Calculated properties

At the BEEF-vdW level, Ca2HfTaN4 [P2/m] shows a DOS near E$_{F}$ (about ±0.2 eV) of 0.201 states/eV per atom.
In the lab, unstrained ZnO (P63mc) shows a band gap of 3.4 eV (0 K). At the TASK level, rock-salt ZnO [Fm-3m] (-0.5% uniaxial strain along [001]) shows a theoretical smallest valence-to-conduction band gap at the same k-point of 3.886 eV.
According to r2SCAN, K$_{2}$Cd$_{2}$STe$_{2}$ [C2/m] has an orientationally averaged electronic relative permittivity ε$_{r}$,∞ of 5.194 and a static refractive index n(0) averaged over directions of 2.279.
According to GFN1-xTB (tight binding), In$_{2}$AlP$_{2}$As [I$\bar{4}$m2] has a C44 of 26.40 GPa, a Poisson's ratio (Voigt–Reuss–Hill average) of 0.345, a H$_{V}$ (empirical estimate) of 3.419 GPa, a polycrystalline longitudinal sound velocity of 4.668 km s⁻¹, a polycrystalline transverse sound velocity of 2.269 km s⁻¹ and a Debye temperature derived from elastic moduli of 260.4 K.
According to PBEsol, GaIn$_{3}$As$_{2}$PSb [Pm] has a heat of formation of -0.13 eV atom⁻¹.
According to PBEsol, AgAu$_{2}$InSb$_{2}$ [P$\bar{4}$m2] has a ρ$_{0}$ × λ (∥ c) of 17.27 10⁻¹⁶ Ω m².
According to LDA, Ca$_{6}$Se$_{3}$Te$_{2}$S [C2/m] (remark: doubtful: it includes the strain energy of another functional's geometry) has a heat of formation of -1.96 eV atom⁻¹.
At the r2SCAN level, PbGe3Sn2S2Se4 [Amm2] (remark: doubtful: the cell and its end members may not have kept one structure) shows a formation energy referenced to the I4mm phases of Pb$_{2}$SnSSe$_{2}$ and Ge$_{2}$SnSSe$_{2}$ of 2.903 meV per atom.
According to PBEsol, Mn$_{2}$CdHgS$_{3}$Se [Pm] (cell parameters taken from Zn$_{2}$CdHgS$_{3}$Se) has a largest single-site spin moment (m$_{max}$) of 4.153 μB.
At the HSE06 level, Li$_{2}$HgGeS$_{2}$Te$_{2}$ [Fmm2] shows a min. optical phonon freq. at Γ (imag. as negative) of 14.33 cm^-1.
According to HSE06, La$_{2}$RuCu$_{3}$ [R$\bar{3}$m] (remark: doubtful: it includes the strain energy of another functional's geometry) has a heat of formation of -0.16 eV atom⁻¹.
At the mBEEF level, FeRh2In [R-3m] (+1% biaxial strain in the (0001) plane) (remark: not the ground state) shows a DOS near E$_{F}$ (about ±0.4 eV) of 0.651 states/eV per atom and a largest single-site spin moment (m$_{max}$) of 3.500 μB.
In the lab, unstrained NbIr3 (Pm-3m) shows a volume of 14.72 Å³/atom (diffraction). According to HSE06, Cu3Au-type NbIr$_{3}$ (biaxial ε$_{∥}$ = +0.75%, (001) plane) has a cell volume per atom of 14.7 Å³ per atom.
At the r2SCAN level, niobium monoxide [Pm$\bar{3}$m] (uniaxial [111] strain of +0.5%) shows a DOS near E$_{F}$ (about ±0.2 eV) of 0.334 states/eV per atom, a direction-averaged Drude plasma frequency of 5.314 eV, a Drude ħω_p (ab-plane component) of 5.318 eV, a c-axis unscreened plasma energy of 5.307 eV, a ρ$_{0λ}$ averaged over transport directions of 11.36 10⁻¹⁶ Ω m² and a resistivity–mean free path product in the basal plane of 11.36 10⁻¹⁶ Ω m².
At the PBEsol level, Rb$_{2}$NaP [P6$_{3}$/mmc] (biaxially strained by +1.5% in the (0001) plane, cell otherwise fixed) shows a theoretical smallest valence-to-conduction band gap at the same k-point of 0.255 eV.
At the r2SCAN level, thortveitite-type scandium pyrogermanate (biaxial ε$_{∥}$ = -3%, (100) plane) shows a strain energy per atom of 14.16 meV per atom and an avg. in-plane stress (+ = tension) of -6.077 GPa.